Relaxed structures from a DFT study of Co on Hf's site in HfO2 (Pca21)

They can include metastable forms and reference structures, such as a clean host or a free molecule. Learned potentials proposed many of the starting structures, and made any amorphous part.

A periodic cell (CoHf31O64, charge -4, net moment 1 μB), relaxed in HSE06 with forces of up to 0.14 eV/Å left:
96
Lattice="10.4923 0 0 5.2462 -10.0601 0 5.2462 0 -10.1175" pbc="T T T"
Hf 13.171 -6.272 -10.068
Hf 15.901 -3.906 -10.11
Hf 10.65 -3.84 -10.114
Co 10.913 -7.881 -9.625
O 14.48 -9.872 -8.895
O 19.635 -9.901 -8.852
O 17.132 -5.258 -8.862
O 9.238 -4.791 -8.865
O 11.825 -0.22 -8.899
O 11.932 -5.101 -8.82
O 14.525 -4.869 -8.843
O 6.677 -0.295 -8.799
O 16.403 -7.935 -8.294
O 13.755 -7.208 -8.258
O 5.93 -2.889 -8.293
O 11.202 -2.84 -8.291
O 8.576 -2.189 -8.288
O 13.843 -2.202 -8.322
O 8.513 -7.167 -8.245
Hf 18.205 -8.932 -7.656
O 11.078 -8.089 -7.716
Hf 5.08 -1.091 -7.681
Hf 12.895 -8.949 -7.589
Hf 10.335 -6.214 -7.6
Hf 15.571 -6.219 -7.61
Hf 7.681 -3.871 -7.612
Hf 12.977 -3.834 -7.569
Hf 10.292 -1.172 -7.632
O 14.348 -9.891 -6.36
O 11.743 -0.222 -6.387
O 9.114 -9.857 -6.337
O 6.456 -5.24 -6.335
O 11.736 -5.242 -6.309
O 9.085 -4.832 -6.33
O 14.354 -4.839 -6.329
O 6.488 -0.275 -6.283
O 7.194 -7.916 -5.803
O 15.057 -7.192 -5.797
O 7.186 -2.896 -5.763
O 4.541 -2.179 -5.798
O 9.813 -2.172 -5.78
O 9.811 -7.138 -5.655
O 12.419 -2.879 -5.745
O 12.51 -7.98 -5.616
Hf 10.695 -8.868 -5.099
Hf 15.928 -8.908 -5.121
Hf 8.045 -6.229 -5.053
Hf 13.296 -6.209 -5.065
Hf 5.426 -3.851 -5.069
Hf 8.056 -1.187 -5.054
Hf 13.316 -1.171 -5.077
Hf 10.659 -3.873 -5.046
O 11.884 -0.186 -3.885
O 9.298 -9.896 -3.833
O 14.545 -9.869 -3.847
O 6.682 -5.194 -3.805
O 11.904 -5.226 -3.795
O 9.287 -4.855 -3.788
O 14.528 -4.847 -3.807
O 6.676 -0.197 -3.779
O 5.95 -7.879 -3.367
O 8.561 -7.211 -3.25
O 13.792 -7.184 -3.286
O 5.934 -2.851 -3.261
O 3.314 -2.175 -3.254
O 8.578 -2.218 -3.294
O 11.162 -7.918 -3.205
O 11.182 -2.88 -3.226
Hf 7.632 -8.916 -2.526
Hf 12.964 -8.88 -2.519
Hf 5.06 -6.252 -2.532
Hf 10.284 -6.233 -2.506
Hf 7.698 -3.862 -2.516
Hf 12.928 -3.864 -2.512
Hf 5.076 -1.154 -2.536
Hf 10.322 -1.141 -2.483
O 1.375 -0.39 -1.404
O 8.938 0 -1.412
O 9.105 -9.832 -1.294
O 11.706 -5.253 -1.277
O 6.412 -5.197 -1.267
O 9.046 -4.854 -1.262
O 3.844 -4.813 -1.273
O 6.409 -0.176 -1.276
O 7.171 -7.842 -0.9
O 4.421 -7.264 -0.935
O 12.388 -7.914 -0.69
O 9.774 -7.177 -0.674
O 1.937 -2.937 -0.666
O 7.141 -2.846 -0.739
O 4.525 -2.151 -0.723
O 9.797 -2.217 -0.708
Hf 10.628 -8.893 -0.027
Hf 13.389 -6.259 -0.001
Hf 2.728 -1.137 -0.035
Hf 8.052 -1.142 -0.01

A periodic cell (CoHf31O64, charge +3, net moment 2 μB), relaxed in HSE06 with forces of up to 0.18 eV/Å left:
96
Lattice="10.4923 0 0 5.2462 -10.0601 0 5.2462 0 -10.1175" pbc="T T T"
Hf 15.906 -8.877 -10.097
Hf 13.303 -6.171 -10.096
Hf 10.676 -3.884 -10.114
Hf 8.054 -1.228 -10.089
Hf 18.411 -6.206 -10.004
Co 11 -8.938 -9.92
O 19.99 -9.842 -9.014
O 6.733 -0.064 -8.865
O 14.604 -9.887 -8.838
O 11.859 -5.269 -8.822
O 17.112 -5.19 -8.823
O 9.23 -4.79 -8.839
O 14.498 -4.832 -8.839
O 11.983 -0.139 -8.838
O 11.191 -7.876 -8.403
O 11.22 -2.866 -8.351
O 16.479 -7.819 -8.341
O 8.637 -7.185 -8.302
O 13.778 -7.202 -8.296
O 5.981 -2.799 -8.349
O 8.582 -2.123 -8.285
O 13.839 -2.129 -8.299
Hf 18.213 -8.844 -7.576
Hf 7.674 -3.803 -7.568
Hf 12.956 -3.829 -7.57
Hf 10.386 -1.189 -7.573
Hf 5.088 -1.138 -7.615
Hf 13.087 -8.915 -7.506
Hf 15.556 -6.181 -7.542
Hf 10.262 -6.072 -7.541
O 9.107 -9.845 -6.382
O 6.499 -0.168 -6.363
O 14.39 -9.89 -6.312
O 6.452 -5.196 -6.313
O 11.697 -5.195 -6.304
O 9.081 -4.819 -6.311
O 14.31 -4.834 -6.295
O 11.738 -0.172 -6.3
O 7.157 -7.867 -5.803
O 12.397 -7.876 -5.806
O 9.782 -7.193 -5.806
O 15.014 -7.212 -5.781
O 7.149 -2.844 -5.776
O 12.375 -2.831 -5.797
O 9.787 -2.182 -5.808
O 4.525 -2.142 -5.785
Hf 10.656 -8.893 -5.07
Hf 10.653 -3.858 -5.087
Hf 5.407 -3.814 -5.055
Hf 8.05 -1.18 -5.053
Hf 13.28 -1.155 -5.075
Hf 15.925 -8.882 -5.046
Hf 8.034 -6.213 -5.034
Hf 13.276 -6.207 -5.027
O 9.241 -9.878 -3.805
O 14.484 -9.825 -3.83
O 6.659 -5.209 -3.783
O 11.921 -5.165 -3.765
O 9.312 -4.833 -3.786
O 14.556 -4.84 -3.769
O 6.623 -0.212 -3.814
O 11.869 -0.218 -3.719
O 5.981 -7.884 -3.278
O 11.175 -7.867 -3.295
O 3.223 -2.231 -3.287
O 8.651 -2.218 -3.303
O 8.546 -7.198 -3.225
O 13.846 -7.196 -3.225
O 5.941 -2.85 -3.24
O 11.263 -2.782 -3.224
Hf 12.893 -8.88 -2.566
Hf 5.132 -6.204 -2.613
Hf 7.674 -8.89 -2.497
Hf 10.31 -6.207 -2.524
Hf 7.704 -3.841 -2.522
Hf 5.04 -1.165 -2.525
Hf 10.214 -1.021 -2.459
Hf 13.027 -3.952 -2.445
O 14.093 -10.012 -1.392
O 8.987 -9.943 -1.262
O 9.072 -4.842 -1.261
O 6.329 -0.173 -1.256
O 6.447 -5.294 -1.243
O 11.675 -5.216 -1.236
O 3.852 -5.105 -1.218
O 1.058 -0.046 -1.144
O 4.474 -2.284 -0.788
O 9.763 -2.2 -0.767
O 12.455 -7.875 -0.733
O 9.739 -7.233 -0.74
O 1.915 -2.876 -0.718
O 7.145 -2.876 -0.736
O 7.151 -7.944 -0.574
O 4.755 -7.703 -0.647
Hf 10.634 -3.829 0
Hf 8.028 -1.178 -0.006

A periodic cell (CoHf31O64, charge -1), relaxed in HSE06:
96
Lattice="10.4923 0 0 5.2462 -10.0601 0 5.2462 0 -10.1175" pbc="T T T"
Hf 15.891 -8.891 -10.113
Hf 18.593 -6.289 -10.086
Hf 13.269 -6.209 -10.092
Hf 10.663 -3.855 -10.113
Co 10.909 -8.811 -9.861
O 19.87 -9.81 -8.965
O 14.528 -9.874 -8.863
O 11.924 -0.178 -8.861
O 6.655 -0.082 -8.887
O 11.913 -5.206 -8.83
O 17.167 -5.227 -8.846
O 9.296 -4.827 -8.828
O 14.533 -4.832 -8.836
O 11.186 -7.876 -8.26
O 16.452 -7.89 -8.31
O 13.831 -7.183 -8.286
O 5.973 -2.825 -8.341
O 11.213 -2.845 -8.324
O 8.556 -2.149 -8.312
O 13.831 -2.135 -8.286
O 8.568 -7.167 -8.248
Hf 12.963 -8.863 -7.574
Hf 18.224 -8.887 -7.616
Hf 10.322 -6.182 -7.555
Hf 15.587 -6.201 -7.577
Hf 7.698 -3.855 -7.582
Hf 12.955 -3.839 -7.567
Hf 10.325 -1.17 -7.602
Hf 5.083 -1.125 -7.647
O 9.101 -9.867 -6.361
O 14.347 -9.872 -6.345
O 6.451 -5.216 -6.309
O 11.707 -5.205 -6.306
O 9.067 -4.846 -6.3
O 14.328 -4.842 -6.304
O 6.476 -0.192 -6.348
O 11.726 -0.201 -6.337
O 7.18 -7.902 -5.794
O 12.418 -7.891 -5.766
O 15.041 -7.212 -5.78
O 7.157 -2.867 -5.783
O 12.409 -2.859 -5.772
O 4.548 -2.165 -5.79
O 9.794 -2.183 -5.818
O 9.797 -7.197 -5.743
Hf 10.665 -8.899 -5.059
Hf 15.924 -8.906 -5.072
Hf 8.053 -1.185 -5.071
Hf 13.302 -1.173 -5.064
Hf 8.032 -6.223 -5.028
Hf 13.305 -6.208 -5.029
Hf 5.41 -3.855 -5.031
Hf 10.659 -3.849 -5.024
O 9.271 -9.883 -3.809
O 14.534 -9.882 -3.84
O 6.67 -5.217 -3.779
O 11.913 -5.232 -3.787
O 9.295 -4.88 -3.781
O 14.542 -4.877 -3.759
O 6.653 -0.215 -3.807
O 11.904 -0.203 -3.788
O 5.948 -7.896 -3.276
O 11.169 -7.908 -3.256
O 3.323 -2.201 -3.271
O 8.592 -2.232 -3.325
O 8.534 -7.218 -3.197
O 13.814 -7.222 -3.226
O 5.947 -2.865 -3.238
O 11.197 -2.877 -3.233
Hf 7.62 -8.907 -2.463
Hf 12.927 -8.92 -2.528
Hf 10.313 -6.23 -2.515
Hf 7.705 -3.865 -2.525
Hf 12.945 -3.884 -2.514
Hf 5.049 -1.183 -2.53
Hf 10.302 -1.152 -2.485
Hf 5.073 -6.29 -2.439
O 8.887 -0.019 -1.417
O 9.026 -9.902 -1.271
O 11.703 -5.245 -1.263
O 9.072 -4.865 -1.253
O 6.358 -0.179 -1.262
O 6.461 -5.236 -1.241
O 3.836 -4.905 -1.232
O 1.127 -0.152 -1.231
O 12.401 -7.912 -0.718
O 9.761 -7.217 -0.712
O 1.916 -2.867 -0.735
O 7.149 -2.857 -0.737
O 4.505 -2.198 -0.73
O 9.775 -2.232 -0.722
O 7.14 -7.936 -0.595
O 4.598 -7.321 -0.641
Hf 10.676 -3.884 -0.002
Hf 2.744 -1.164 -0.011
Hf 8.049 -1.17 -0.009

A periodic cell (CoHf31O64, charge -1, net moment 4 μB), relaxed in HSE06 with forces of up to 0.13 eV/Å left:
96
Lattice="10.4923 0 0 5.2462 -10.0601 0 5.2462 0 -10.1175" pbc="T T T"
Hf 15.889 -8.892 -10.114
Hf 18.566 -6.26 -10.101
Hf 13.273 -6.205 -10.113
Hf 10.658 -3.853 -10.115
Hf 15.916 -3.876 -10.111
Hf 7.994 -1.158 -10.109
Hf 13.294 -1.164 -10.116
Co 10.795 -8.781 -9.959
O 14.519 -9.878 -8.855
O 19.786 -9.84 -8.904
O 11.893 -0.197 -8.858
O 11.903 -5.223 -8.839
O 17.153 -5.234 -8.847
O 9.285 -4.84 -8.84
O 14.526 -4.84 -8.839
O 6.662 -0.184 -8.821
O 11.2 -7.907 -8.293
O 16.449 -7.901 -8.304
O 8.576 -7.183 -8.27
O 13.821 -7.208 -8.308
O 5.958 -2.861 -8.311
O 11.208 -2.865 -8.31
O 8.573 -2.177 -8.302
O 13.827 -2.16 -8.288
Hf 12.958 -8.902 -7.576
Hf 18.219 -8.905 -7.616
Hf 10.322 -6.19 -7.57
Hf 15.574 -6.213 -7.582
Hf 7.694 -3.863 -7.581
Hf 12.953 -3.853 -7.571
Hf 10.323 -1.182 -7.596
Hf 5.081 -1.141 -7.626
O 9.1 -9.871 -6.339
O 14.344 -9.885 -6.334
O 6.452 -5.227 -6.315
O 11.709 -5.217 -6.31
O 9.081 -4.853 -6.316
O 14.33 -4.849 -6.31
O 6.468 -0.199 -6.314
O 11.727 -0.208 -6.33
O 7.181 -7.906 -5.787
O 12.418 -7.901 -5.767
O 9.8 -7.2 -5.764
O 15.036 -7.218 -5.785
O 7.166 -2.875 -5.77
O 12.417 -2.869 -5.763
O 4.55 -2.17 -5.777
O 9.795 -2.182 -5.796
Hf 10.665 -8.896 -5.051
Hf 15.924 -8.906 -5.07
Hf 8.051 -1.187 -5.052
Hf 13.3 -1.177 -5.055
Hf 8.037 -6.222 -5.043
Hf 13.298 -6.215 -5.039
Hf 5.414 -3.861 -5.038
Hf 10.666 -3.851 -5.029
O 9.279 -9.885 -3.798
O 14.535 -9.879 -3.821
O 6.671 -5.218 -3.785
O 11.91 -5.228 -3.786
O 9.291 -4.864 -3.789
O 14.539 -4.87 -3.772
O 6.659 -0.206 -3.788
O 11.902 -0.201 -3.78
O 5.954 -7.885 -3.292
O 3.324 -2.191 -3.253
O 8.59 -2.203 -3.285
O 11.184 -7.903 -3.247
O 8.565 -7.21 -3.234
O 13.817 -7.213 -3.236
O 5.947 -2.863 -3.24
O 11.195 -2.872 -3.227
Hf 7.654 -8.886 -2.492
Hf 12.946 -8.91 -2.517
Hf 5.079 -6.259 -2.47
Hf 10.32 -6.221 -2.521
Hf 7.702 -3.857 -2.525
Hf 12.943 -3.872 -2.514
Hf 5.059 -1.181 -2.521
Hf 10.316 -1.146 -2.478
O 14.201 -10.015 -1.361
O 9.046 -9.883 -1.261
O 6.455 -5.209 -1.255
O 11.71 -5.24 -1.259
O 9.078 -4.853 -1.262
O 6.392 -0.182 -1.26
O 3.834 -4.873 -1.242
O 1.17 -0.142 -1.212
O 7.146 -7.856 -0.731
O 12.397 -7.91 -0.709
O 4.55 -7.279 -0.697
O 9.78 -7.203 -0.712
O 1.916 -2.865 -0.72
O 7.153 -2.856 -0.727
O 4.516 -2.179 -0.718
O 9.784 -2.209 -0.708

A periodic cell (CoHf31O64, charge -1, net moment 2 μB), relaxed in HSE06 with forces of up to 0.10 eV/Å left:
96
Lattice="10.4923 0 0 5.2462 -10.0601 0 5.2462 0 -10.1175" pbc="T T T"
Hf 18.557 -6.262 -10.078
Hf 13.262 -6.212 -10.095
Hf 10.661 -3.852 -10.112
Hf 15.917 -3.872 -10.116
Co 10.781 -8.749 -9.907
O 19.811 -9.769 -8.958
O 14.508 -9.866 -8.873
O 11.903 -0.179 -8.878
O 6.606 -0.079 -8.916
O 11.907 -5.197 -8.833
O 17.153 -5.224 -8.841
O 9.278 -4.808 -8.836
O 14.523 -4.827 -8.839
O 16.444 -7.883 -8.315
O 13.831 -7.183 -8.293
O 5.957 -2.826 -8.326
O 11.203 -2.844 -8.321
O 8.545 -2.134 -8.295
O 13.823 -2.115 -8.302
O 8.562 -7.151 -8.241
O 11.225 -7.839 -8.127
Hf 5.081 -1.106 -7.66
Hf 12.943 -8.861 -7.58
Hf 18.207 -8.879 -7.624
Hf 15.577 -6.194 -7.575
Hf 7.693 -3.842 -7.58
Hf 12.956 -3.828 -7.575
Hf 10.317 -1.161 -7.608
Hf 10.319 -6.165 -7.543
O 9.106 -9.851 -6.368
O 6.482 -0.196 -6.356
O 11.73 -0.19 -6.361
O 14.354 -9.864 -6.348
O 6.451 -5.207 -6.309
O 11.714 -5.199 -6.299
O 9.069 -4.826 -6.295
O 14.326 -4.83 -6.307
O 7.18 -7.892 -5.794
O 15.049 -7.192 -5.773
O 7.164 -2.863 -5.771
O 12.412 -2.851 -5.777
O 4.553 -2.155 -5.804
O 9.803 -2.17 -5.806
O 12.455 -7.915 -5.704
O 9.804 -7.172 -5.714
Hf 10.677 -8.885 -5.066
Hf 15.923 -8.901 -5.085
Hf 8.058 -1.175 -5.073
Hf 13.308 -1.166 -5.081
Hf 8.034 -6.215 -5.029
Hf 13.307 -6.202 -5.024
Hf 5.41 -3.842 -5.044
Hf 10.665 -3.841 -5.021
O 9.272 -9.878 -3.817
O 14.531 -9.872 -3.841
O 6.661 -5.225 -3.771
O 11.916 -5.226 -3.778
O 9.291 -4.865 -3.777
O 14.55 -4.867 -3.763
O 6.653 -0.21 -3.812
O 11.9 -0.186 -3.839
O 5.946 -7.906 -3.267
O 3.326 -2.193 -3.276
O 8.592 -2.216 -3.31
O 11.171 -7.91 -3.238
O 8.538 -7.212 -3.201
O 13.824 -7.206 -3.207
O 5.95 -2.863 -3.242
O 11.205 -2.875 -3.224
Hf 7.636 -8.926 -2.494
Hf 12.944 -8.914 -2.538
Hf 5.093 -6.264 -2.473
Hf 10.307 -6.227 -2.515
Hf 7.706 -3.855 -2.524
Hf 12.95 -3.874 -2.504
Hf 5.06 -1.175 -2.541
Hf 10.319 -1.148 -2.501
O 14.209 -10.019 -1.393
O 9.083 -9.865 -1.274
O 11.696 -5.249 -1.255
O 1.283 -0.293 -1.321
O 6.405 -0.189 -1.276
O 6.456 -5.228 -1.24
O 3.84 -4.926 -1.239
O 9.065 -4.859 -1.25
O 12.405 -7.908 -0.716
O 9.747 -7.213 -0.708
O 1.944 -2.912 -0.693
O 7.154 -2.851 -0.734
O 4.51 -2.191 -0.742
O 9.788 -2.209 -0.723
O 7.085 -7.93 -0.639
O 4.589 -7.314 -0.615
Hf 10.65 -8.895 -0.01
Hf 2.752 -1.151 -0.03
Hf 8.05 -1.153 -0.031

A periodic cell (CoHf31O64, charge -1, net moment 4 μB), relaxed in HSE06 with forces of up to 0.26 eV/Å left:
96
Lattice="10.4923 0 0 5.2462 -10.0601 0 5.2462 0 -10.1175" pbc="T T T"
Hf 13.278 -6.207 -10.106
Hf 18.541 -6.245 -10.086
Hf 15.914 -3.869 -10.114
Hf 10.66 -3.85 -10.116
Co 10.762 -8.693 -9.928
O 14.512 -9.866 -8.869
O 19.767 -9.824 -8.915
O 11.889 -0.189 -8.873
O 6.638 -0.117 -8.877
O 11.901 -5.211 -8.839
O 17.152 -5.225 -8.845
O 9.276 -4.821 -8.845
O 14.528 -4.83 -8.836
O 16.446 -7.89 -8.31
O 8.565 -7.164 -8.258
O 13.823 -7.187 -8.291
O 11.2 -2.857 -8.316
O 5.958 -2.834 -8.32
O 8.554 -2.144 -8.294
O 13.824 -2.146 -8.296
O 11.194 -7.872 -8.187
Hf 12.948 -8.882 -7.587
Hf 18.209 -8.893 -7.622
Hf 10.315 -6.169 -7.554
Hf 15.576 -6.204 -7.578
Hf 7.696 -3.843 -7.584
Hf 12.952 -3.84 -7.576
Hf 10.319 -1.167 -7.608
Hf 5.075 -1.116 -7.645
O 11.731 -0.196 -6.353
O 9.106 -9.852 -6.349
O 14.352 -9.866 -6.346
O 6.454 -5.212 -6.316
O 11.712 -5.207 -6.303
O 9.077 -4.833 -6.309
O 14.327 -4.837 -6.31
O 6.479 -0.197 -6.34
O 7.18 -7.895 -5.787
O 15.044 -7.195 -5.768
O 7.167 -2.867 -5.771
O 12.415 -2.858 -5.769
O 4.552 -2.156 -5.792
O 9.801 -2.167 -5.798
O 12.438 -7.909 -5.732
O 9.804 -7.178 -5.731
Hf 10.671 -8.889 -5.059
Hf 15.927 -8.9 -5.08
Hf 5.413 -3.842 -5.05
Hf 8.056 -1.176 -5.068
Hf 13.303 -1.165 -5.072
Hf 8.038 -6.216 -5.037
Hf 13.297 -6.206 -5.034
Hf 10.665 -3.84 -5.027
O 9.273 -9.879 -3.807
O 14.528 -9.867 -3.835
O 6.659 -5.22 -3.782
O 11.912 -5.223 -3.78
O 9.289 -4.858 -3.785
O 14.542 -4.859 -3.776
O 6.654 -0.208 -3.806
O 11.896 -0.187 -3.824
O 5.948 -7.895 -3.266
O 3.323 -2.186 -3.264
O 8.588 -2.205 -3.298
O 11.178 -7.905 -3.24
O 8.552 -7.205 -3.215
O 13.823 -7.201 -3.211
O 5.944 -2.865 -3.24
O 11.201 -2.87 -3.222
Hf 7.65 -8.906 -2.491
Hf 12.944 -8.914 -2.534
Hf 5.09 -6.236 -2.506
Hf 10.313 -6.221 -2.519
Hf 7.705 -3.852 -2.527
Hf 12.947 -3.867 -2.504
Hf 5.062 -1.173 -2.532
Hf 10.319 -1.139 -2.492
O 14.207 -10.013 -1.38
O 9.08 -9.867 -1.272
O 11.706 -5.242 -1.256
O 9.073 -4.849 -1.259
O 1.25 -0.245 -1.29
O 6.408 -0.184 -1.271
O 6.452 -5.233 -1.249
O 3.841 -4.911 -1.248
O 7.175 -7.903 -0.678
O 12.42 -7.91 -0.709
O 9.788 -7.191 -0.702
O 1.936 -2.897 -0.696
O 7.154 -2.86 -0.73
O 4.512 -2.184 -0.733
O 9.786 -2.206 -0.716
O 4.587 -7.307 -0.643
Hf 10.65 -8.892 -0.007
Hf 8.048 -1.155 -0.017
Hf 2.746 -1.143 -0.018

A periodic cell (CoHf31O64, charge +1, net moment 4 μB), relaxed in HSE06 with forces of up to 0.21 eV/Å left:
96
Lattice="10.4923 0 0 5.2462 -10.0601 0 5.2462 0 -10.1175" pbc="T T T"
Hf 15.915 -8.892 -10.116
Hf 13.279 -6.192 -10.087
Hf 18.434 -6.173 -10.031
Co 10.86 -8.865 -9.806
O 19.923 -9.819 -8.981
O 14.557 -9.869 -8.867
O 9.257 -4.807 -8.851
O 6.668 -0.094 -8.876
O 11.961 -0.146 -8.861
O 11.88 -5.219 -8.833
O 17.124 -5.193 -8.828
O 14.502 -4.828 -8.849
O 16.457 -7.846 -8.332
O 8.585 -7.154 -8.278
O 13.816 -7.177 -8.28
O 5.954 -2.831 -8.322
O 11.203 -2.842 -8.349
O 8.551 -2.115 -8.295
O 13.827 -2.115 -8.304
O 11.201 -7.893 -8.207
Hf 18.199 -8.842 -7.589
Hf 15.56 -6.183 -7.557
Hf 7.696 -3.812 -7.569
Hf 12.942 -3.82 -7.577
Hf 5.087 -1.153 -7.605
Hf 10.346 -1.167 -7.592
Hf 13.006 -8.863 -7.542
Hf 10.304 -6.145 -7.542
O 9.098 -9.846 -6.38
O 6.491 -0.182 -6.35
O 14.365 -9.858 -6.334
O 6.456 -5.195 -6.317
O 11.704 -5.19 -6.299
O 9.077 -4.831 -6.317
O 14.318 -4.822 -6.318
O 11.722 -0.172 -6.333
O 7.161 -7.876 -5.799
O 15.038 -7.181 -5.763
O 7.156 -2.847 -5.78
O 12.4 -2.835 -5.789
O 9.792 -2.171 -5.811
O 4.54 -2.138 -5.793
O 12.43 -7.889 -5.748
O 9.79 -7.181 -5.75
Hf 10.667 -8.887 -5.066
Hf 15.915 -8.884 -5.059
Hf 5.407 -3.82 -5.069
Hf 8.057 -1.169 -5.065
Hf 13.286 -1.152 -5.072
Hf 8.039 -6.209 -5.043
Hf 13.279 -6.188 -5.038
Hf 10.664 -3.826 -5.015
O 9.259 -9.866 -3.818
O 14.52 -9.866 -3.833
O 6.638 -5.217 -3.796
O 11.908 -5.219 -3.768
O 9.275 -4.861 -3.793
O 14.528 -4.823 -3.796
O 6.64 -0.207 -3.816
O 11.892 -0.181 -3.795
O 5.96 -7.886 -3.256
O 3.317 -2.18 -3.27
O 8.595 -2.212 -3.308
O 11.18 -7.898 -3.245
O 8.534 -7.205 -3.205
O 13.851 -7.202 -3.226
O 5.949 -2.869 -3.248
O 11.21 -2.87 -3.216
Hf 12.946 -8.908 -2.558
Hf 5.11 -6.174 -2.626
Hf 5.06 -1.172 -2.55
Hf 7.65 -8.919 -2.491
Hf 10.298 -6.222 -2.525
Hf 12.941 -3.86 -2.502
Hf 7.71 -3.844 -2.537
Hf 10.311 -1.139 -2.494
O 14.182 -10.032 -1.398
O 9.076 -9.883 -1.272
O 3.843 -5.048 -1.25
O 9.056 -4.857 -1.259
O 6.399 -0.182 -1.265
O 6.431 -5.288 -1.248
O 11.671 -5.241 -1.238
O 1.236 -0.239 -1.246
O 4.5 -2.228 -0.767
O 12.501 -7.888 -0.714
O 9.749 -7.224 -0.712
O 1.943 -2.918 -0.688
O 7.15 -2.879 -0.742
O 9.774 -2.205 -0.735
O 7.088 -7.951 -0.58
O 4.693 -7.609 -0.585
Hf 5.416 -3.87 -0.006
Hf 10.638 -3.851 -0.003
Hf 2.79 -1.179 -0.032
Hf 8.033 -1.178 -0.039

A periodic cell (CoHf31O64, charge +1, net moment 2 μB), relaxed in HSE06 with forces of up to 0.21 eV/Å left:
96
Lattice="10.4923 0 0 5.2462 -10.0601 0 5.2462 0 -10.1175" pbc="T T T"
Hf 15.913 -8.885 -10.109
Hf 13.286 -6.188 -10.081
Hf 18.459 -6.193 -10.04
Co 10.942 -8.927 -9.854
O 19.964 -9.845 -9.002
O 14.566 -9.868 -8.862
O 6.69 -0.111 -8.86
O 11.893 -5.217 -8.829
O 17.142 -5.197 -8.837
O 9.276 -4.825 -8.848
O 14.516 -4.825 -8.843
O 11.969 -0.142 -8.849
O 11.201 -7.906 -8.345
O 16.465 -7.846 -8.33
O 8.585 -7.163 -8.278
O 13.827 -7.175 -8.279
O 5.971 -2.832 -8.327
O 11.208 -2.839 -8.341
O 8.565 -2.127 -8.299
O 13.832 -2.12 -8.294
Hf 13.001 -8.864 -7.553
Hf 18.211 -8.848 -7.583
Hf 10.318 -6.168 -7.558
Hf 15.568 -6.185 -7.558
Hf 7.707 -3.826 -7.569
Hf 12.947 -3.822 -7.571
Hf 5.09 -1.152 -7.615
Hf 10.352 -1.163 -7.582
O 9.1 -9.856 -6.379
O 14.359 -9.857 -6.334
O 6.461 -5.2 -6.316
O 11.704 -5.19 -6.303
O 9.087 -4.844 -6.323
O 14.322 -4.826 -6.312
O 6.489 -0.181 -6.344
O 11.723 -0.178 -6.307
O 7.162 -7.881 -5.796
O 12.394 -7.864 -5.8
O 9.781 -7.203 -5.775
O 15.032 -7.189 -5.764
O 7.161 -2.855 -5.78
O 12.402 -2.839 -5.782
O 9.788 -2.169 -5.81
O 4.539 -2.141 -5.782
Hf 10.657 -8.896 -5.06
Hf 15.915 -8.883 -5.05
Hf 8.038 -6.206 -5.05
Hf 5.407 -3.823 -5.06
Hf 8.053 -1.167 -5.066
Hf 13.286 -1.157 -5.056
Hf 13.278 -6.189 -5.044
Hf 10.662 -3.83 -5.02
O 9.252 -9.862 -3.81
O 14.518 -9.868 -3.835
O 6.637 -5.219 -3.793
O 11.906 -5.218 -3.775
O 9.272 -4.862 -3.796
O 14.526 -4.828 -3.789
O 6.636 -0.207 -3.811
O 11.891 -0.198 -3.735
O 5.962 -7.876 -3.271
O 11.179 -7.887 -3.266
O 3.317 -2.184 -3.266
O 8.592 -2.205 -3.299
O 8.535 -7.201 -3.208
O 13.843 -7.207 -3.233
O 5.947 -2.868 -3.244
O 11.2 -2.869 -3.219
Hf 12.932 -8.907 -2.554
Hf 5.102 -6.186 -2.608
Hf 7.644 -8.884 -2.477
Hf 10.304 -6.213 -2.525
Hf 12.935 -3.861 -2.509
Hf 7.704 -3.848 -2.531
Hf 5.048 -1.178 -2.543
Hf 10.281 -1.14 -2.487
O 14.143 -10.038 -1.405
O 9.027 -9.907 -1.272
O 9.063 -4.855 -1.259
O 6.369 -0.176 -1.26
O 6.435 -5.283 -1.248
O 11.678 -5.226 -1.242
O 3.838 -5.03 -1.248
O 1.098 -0.087 -1.148
O 4.501 -2.23 -0.752
O 12.482 -7.883 -0.721
O 9.756 -7.226 -0.722
O 1.917 -2.866 -0.72
O 7.152 -2.875 -0.736
O 9.766 -2.209 -0.733
O 7.127 -7.939 -0.569
O 4.711 -7.585 -0.621
Hf 5.423 -3.868 -0.002
Hf 10.64 -3.85 -0.003
Hf 2.794 -1.187 -0.002
Hf 8.038 -1.171 -0.024
